Simulation summary

* LiYSe2 [P-3m1]: PBEsol volume per atom 22.3 Å³ per atom
* In5B2AsSb6 [R3m]: r2SCAN volume per atom 29.3 Å³ per atom
* orthorhombic In₂Ga₃Sb₅ (indium gallium antimonide) [Imm2]: PBEsol volume per atom 30.9 Å³ per atom
* Ca2Co2BSi [Immm]: LDA volume per atom 16.9 Å³ per atom
* monoclinic Sc₂Te₃ (scandium telluride) [P2₁/m]: SevenNet-0 (machine-learned potential) volume per atom 30.7 Å³ per atom; vs measured: Sc2Te3 (Fddd): volume = 29.41 Å³/atom (298 K, diffraction)
* trigonal intermetallic Pt₇Ni₂ [P3̄1m], +1.6% (112̄0) biaxial strain: PBEsol volume per atom 14.4 Å³ per atom
* hexagonal intermetallic Hg₂Al [P6₃mc]: MACE-MPA-0 (machine-learned potential) volume per atom 23.9 Å³ per atom
* cubic intermetallic NbIrPb [F4̄3m]: HSE06 volume per atom 20.4 Å³ per atom